According to PBEsol+D3(BJ)+SOC, ZnSiN2 in P3m1 has a calculated smallest direct gap of 0.751 eV.

In experiments on Mo (Im-3m), the bulk modulus is 261 GPa (bcc). At the LAK level, body-centered cubic Mo shows a bulk modulus of 244 GPa.

According to PBE+D3, AlGaInP3 in P3m1 has a mean electron mass of 0.13 m_e.

Measurements on Ga0.5In0.5Sb (alloy, F-43m) find a band gap of 0.34 eV. At the rSCAN level, GaInSb2 in P3m1 shows a calculated band gap of 0.00 eV.

At the PBE+U level, Cd3Co2Eu in Cmcm shows a lattice constant a of 10.26 Å, a lattice constant b of 9.188 Å and a lattice constant c of 5.365 Å.

According to PBEsol+D3(BJ), Cd7S4Se3 in R3m has a calculated band gap of 0.76 eV.

In the lab, unstrained ScNaF4 (P31) shows a volume of 12.50 Å³/atom (293 K, diffraction). According to PET-OMat-S (machine-learned potential), ScNaF4 in P-6 (under biaxial strain of +1% in the (11-20) plane) has a volume of 11.1 Å³/atom.

At the PBE+D3(BJ) level, Mo4S4SeTe3 in Pm shows an energy of formation of -0.67 eV/atom.

At the WC level, Sn2AuCo5 in Amm2 shows a density of states within about 0.2 eV of the Fermi level of 1.327 states/eV per atom, a spin polarisation near the Fermi level of -58.02 % and a largest spin moment on one atom of 1.382 μB.

According to rev-vdW-DF2, InB5N4Sb2 in Cm (remark: doubtful: the cells may differ in a second way, such as a distortion that only some of them made, so their differences needn't come from the stated change) has a volume of 13.4 Å³/atom.

At the PBEsol level, VZrSe4 in Pc shows a density of states within about 0.4 eV of the Fermi level of 0.374 states/eV per atom, a spin polarisation near the Fermi level of 71.33 % and a largest spin moment on one atom of 1.252 μB.

Experiment gives Sr2NiMoO6 (I4/m) an ordered moment of 1.88 μB (for Ni, at 20 K, by neutron diffraction, on a powder). At the vdW-DF-cx level, Sr2NiMoO6 in Fm-3m (at 4.5 GPa) shows a largest spin moment on one atom of 1.542 μB.